Q: What does PBE give for Nb2ZrC3 (P-3m1)?
A: The density ρ is 7.370 g/cm^3, the mean NN distance is 2.262 Å, the length of lattice vector a is 3.217 Å, the unit cell dimension c is 7.869 Å and the mean Nb-site bond distance (CN = 6) is 2.253 Å.

Task: estimate the PET-OMat-S (machine-learned potential) result for CsYGa4H4 (P2/m) (remark: without LO-TO splitting).
Answer: highest phonon wavenumber at q = 0 (without LO–TO splitting) 1322 cm-1

Task: estimate the PET-MAD-S 1.6 (machine-learned potential) result for ordered Cs0.5Rb0.5Cl (P4/mmm).
Answer: enthalpy of formation -2.2 eV atom⁻¹

Task: estimate the TPSS result for Li8VO6 (R-3) (remark: doubtful: it includes the strain energy of another functional's geometry).
Answer: enthalpy of formation -2.0 eV atom⁻¹

Q: What does RPBE give for Ta2S5 (Pmmn) (remark: doubtful: it includes the strain energy of another functional's geometry)?
A: The enthalpy of formation is -0.7 eV atom⁻¹.

Q: What does PBEsol give for ordered W0.6Mo0.4Si2 (C2/m)?
A: The electronic DOS in a window of about ±0.4 eV centered on the Fermi energy is 0.124 states/eV per atom.

Task: estimate the PBE result for TaC (P6_3/mmc).
Answer: average volume per atom 13 Å^3/atom
Experiment gives TaC (Fm-3m) a volume of 11.04 Å³/atom (diffraction).

Q: What does GFN1-xTB (tight binding) give for B3NPAs (Cm) (at 5 GPa)?
A: The theoretical E_gap is 0.5 eV.

Task: estimate the r2SCAN result for FeB-type YPt (Pnma) (+1.2% uniaxial strain along [001]).
Answer: average volume per atom 22 Å^3/atom

Q: What does PBE give for Nb2RuIrO8 (Cmmm) (-1.5% uniaxial strain along [010])?
A: The magnetization M is 0.1 μB per atom.

Q: What does PBE give for WRuN2 (P3m1)?
A: The theoretical E_gap is 0.0 eV.

Q: What does EAM (force field) give for TiTaWCo9 (P3m1) (+2.4% uniaxial strain along [0001])?
A: The strain energy Es is 5.812 meV atom⁻¹ and the applied uniaxial stress (σ > 0 for tension) is 6.236 GPa.